Simulation summary

B3LYP run on orthoferrite YbFeO3 (Pnma) (remark: in its own antiferromagnetic order) finished: net magnetization = 0.0 Bohr magnetons per atom; vs experiment: saturation moment per atom 0.009 μB (orthoferrite, in a saturating field, weak ferromagnetic moment of canted antiferromagnet)
an optimally tuned hybrid with spin-orbit coupling run on cotunnite-type PbBr2 (Pnma), on the r2SCAN+rVV10 structure finished: calculated E_g = 4.0 eV; vs experiment: band gap 4.1 eV (8 K, two-photon excitation spectroscopy)
PBE run on CoF2 (P42/mnm) finished: single-crystal elastic constant C33 = 181 GPa, single-crystal elastic constant C44 = 33.0 GPa, single-crystal elastic constant C66 = 77.1 GPa
rVV10 run on berthierite (FeSb2S4) (Pnma) finished: a = 11.408 Å, b lattice parameter = 3.685 Å, length of lattice vector c = 13.881 Å; vs experiment: a = 11.423, b = 3.765, c = 14.174 Å (diffraction, on the paper's own axes)